ErCuGe (P63mc): theory against experiment

Lattice constant c: calculated: PBEsol 7.184 Å | experiment: 7.08 Å (polycrystal, 300 K, powder XRD)